First-principles data

Na2GeI4 (I4/mmm)
functional: DFT (PBEsol)
remark: without LO-TO splitting
top zone-centre optical mode: 149 1/cm

Cd3Zn2S3Te2 (I-4m2, tetragonal)
functional: PET-OMAD-S (machine-learned potential)
remark: without LO-TO splitting
top zone-centre optical mode: 280 1/cm

In3CuO (P4/mbm, tetragonal)
functional: DFT-LDA
remark: without LO-TO splitting
top zone-centre optical mode: 197 1/cm

Y2Sn3 (Cmcm, orthorhombic)
functional: DFT (PBEsol)
remark: without LO-TO splitting
top zone-centre optical mode: 200 1/cm

Sn2GeSi (R3m, rhombohedral)
functional: PET-MAD-S 1.6 (machine-learned potential)
remark: without LO-TO splitting
top zone-centre optical mode: 362 1/cm

SnS2, 2D sheet
functional: DFT (PBEsol)
remark: without LO-TO splitting
top zone-centre optical mode: 357 1/cm

Y2O2Te (I4/mmm, tetragonal), ε_biax = -1% in the (110) plane
functional: DFT (r2SCAN)
remark: without LO-TO splitting
top zone-centre optical mode: 531 1/cm

AgPbTeF (P4/nmm, tetragonal)
functional: DFT (PBEsol)
remark: without LO-TO splitting
top zone-centre optical mode: 224 1/cm

SrCuO2 (Cmmm, orthorhombic)
functional: MACE-MPA-0 (machine-learned potential)
remark: without LO-TO splitting
top zone-centre optical mode: 534 1/cm
measured: SrCuO2 (Cmcm): highest zone-centre phonon 580 cm⁻¹ (single crystal, polarized far-infrared reflectivity fit)

Li2Cd2PSb (R3m)
functional: DFT (r2SCAN)
remark: without LO-TO splitting
top zone-centre optical mode: 310 1/cm

Co2AuSn (P4/mmm, tetragonal), ε_biax = -1% in the (100) plane
functional: DFT (PBEsol)
remark: without LO-TO splitting
top zone-centre optical mode: 245 1/cm

AlGa2NAs2 (Imm2, orthorhombic)
functional: MACE-MPA-0 (machine-learned potential)
remark: doubtful: it relaxed to a cell whose proportions differ from the given one's by over 8%; without LO-TO splitting
top zone-centre optical mode: 473 1/cm

Au6Al (R-3, rhombohedral)
functional: SevenNet-l3i5 (machine-learned potential)
remark: without LO-TO splitting
top zone-centre optical mode: 260 1/cm

SrZnSSe (R3m)
functional: MACE-MPA-0 (machine-learned potential)
remark: without LO-TO splitting
top zone-centre optical mode: 231 1/cm

HfFePd6 (P4/mmm)
functional: PET-OMat-S (machine-learned potential)
remark: not the ground state; without LO-TO splitting
top zone-centre optical mode: 203 1/cm

C3H20N4O10 (Fmm2)
functional: rVV10
remark: without LO-TO splitting
top zone-centre optical mode: 3397 1/cm

Fe2PtMnNi4 (P4/mmm, tetragonal)
functional: DFT (r2SCAN)
remark: without LO-TO splitting
top zone-centre optical mode: 304 1/cm

ZrRu7 (Fm-3m, cubic)
functional: GFN1-xTB (tight binding)
remark: without LO-TO splitting
top zone-centre optical mode: 278 1/cm

Hg2Cd5S7 (I-4m2, tetragonal)
functional: Stillinger-Weber (force field)
remark: without LO-TO splitting
top zone-centre optical mode: 381 1/cm

Hf4Nb3C6 (R-3m)
functional: PET-OMAD-S (machine-learned potential)
remark: without LO-TO splitting
top zone-centre optical mode: 701 1/cm

Au5Cu3 (I4mm, tetragonal)
functional: DFT (PBEsol)
remark: without LO-TO splitting
top zone-centre optical mode: 207 1/cm

In4NP2As (Pm, monoclinic)
functional: DFT (r2SCAN)
remark: without LO-TO splitting
top zone-centre optical mode: 489 1/cm

CoMoSe4 (P2/c, monoclinic)
functional: DFT (PBEsol)
remark: without LO-TO splitting
top zone-centre optical mode: 290 1/cm

SiClF3 (Cmc21, orthorhombic), external pressure of 4 GPa
functional: MACE-MPA-0+D3(BJ) (machine-learned potential)
remark: without LO-TO splitting
top zone-centre optical mode: 937 1/cm